DFT results

According to r2SCAN, VPt3 [P63/mmc] (spins alternating (0001) planes) has a cell parameter a of 5.497 Å, a cell length c of 4.508 Å, a mass density of 17.91 g/cm^3 and a mean nearest-neighbour (NN) spacing of 2.716 Å.
At the r2SCAN level, MgYRh$_2$Ge$_2$ [P$\bar{3}$m1, No. 164] shows a cell parameter a of 4.249 Å, a cell length c of 6.692 Å, a mass density of 7.369 g/cm^3 and a mean nearest-neighbour (NN) spacing of 2.629 Å.
Measurements on Pd2MnGa (Fm-3m) at ambient pressure find a = 6.164 Å (130 K, powder X-ray diffraction). According to PBEsol, Pd$_2$MnGa [Fm$\bar{3}$m, No. 225] (P = 5 GPa) has a cell parameter a of 6.043 Å, a mass density of 10.16 g/cm^3, a mean nearest-neighbour (NN) spacing of 2.617 Å, a minimum first-shell distance around Mn of 2.617 Å, a largest Mn–ligand distance in the first coordination shell of 2.617 Å and a relative volume change of -2.674 %.
According to r2SCAN, La$_6$GeSb$_2$ [Amm2, No. 38] has a cell parameter a of 4.538 Å, a cell length b of 14.86 Å, a cell length c of 8.543 Å, a mass density of 6.627 g/cm^3 and a mean nearest-neighbour (NN) spacing of 3.155 Å.
According to HSE06, CdAuF$_5$ [P$\bar{1}$, No. 2] (-0.75% (001) biaxial strain) has a cell parameter a of 4.172 Å, a cell length b of 5.248 Å, a cell length c of 5.933 Å, a mass density of 5.516 g/cm^3, a mean nearest-neighbour (NN) spacing of 1.966 Å and a minimum first-shell distance around Au of 1.915 Å.
At the PBEsol level, BaSrCa$_4$O$_6$ [C2/m, No. 12] shows a cell parameter a of 18.29 Å, a cell length b of 3.492 Å, a cell length c of 6.066 Å, a mass density of 4.373 g/cm^3, a mean nearest-neighbour (NN) spacing of 2.421 Å and a conventional-cell β of 109.4 deg.
According to PBEsol, RbFeI$_3$ [P6$_3$/mmc, No. 194] (parallel spins) has a cell parameter a of 7.938 Å, a cell length c of 6.478 Å, a mass density of 4.904 g/cm^3 and a mean nearest-neighbour (NN) spacing of 3.016 Å.
At the r2SCAN level, Ca3RhCu [P21/m] shows a cell parameter a of 7.754 Å, a cell length b of 4.256 Å, a cell length c of 8.147 Å, a mass density of 3.856 g/cm^3, a mean nearest-neighbour (NN) spacing of 2.828 Å and a conventional-cell β of 113.3 deg.
As measured, TaO2 (phase not stated) has a density of 10 g/cm³ (tetragonal). At the r2SCAN level, TaO$_2$ (tantalum dioxide) [P2$_1$/c, No. 14] shows a cell parameter a of 5.689 Å, a cell length b of 4.850 Å, a cell length c of 5.689 Å, a mass density of 10.11 g/cm^3, a mean nearest-neighbour (NN) spacing of 1.970 Å and a conventional-cell β of 117.0 deg.
At the HSE06+D3 level, C$_{14}$H$_{12}$Cl$_6$Si$_2$ [P$\bar{1}$, No. 2] (P = 0.5 GPa) shows a cell parameter a of 6.301 Å, a cell length b of 8.537 Å, a cell length c of 9.361 Å, a mass density of 1.687 g/cm^3, a mean nearest-neighbour (NN) spacing of 1.317 Å and a minimum first-shell distance around H of 1.081 Å.
In the lab, unstrained BeSe (sphalerite, F-43m) shows a = 5.139 Å (298 K) and a density of 4.315 g/cm³. At the HSE06 level, zinc-blende BeSe [F-43m] (-1% biaxial strain in the (111) plane) shows a cell parameter a of 5.116 Å, a mass density of 4.365 g/cm^3, a mean nearest-neighbour (NN) spacing of 2.211 Å, a minimum first-shell distance around Be of 2.211 Å, a largest Be–ligand distance in the first coordination shell of 2.227 Å and an out-of-plane strain ε$_⊥$ for the (111) orientation of 0.389 %.
At the r²SCAN+D3(BJ) level, OI$_2$ [I4$_1$/amd, No. 141] (P = 0.5 GPa) shows a cell parameter a of 8.417 Å and a mass density of 5.592 g/cm^3.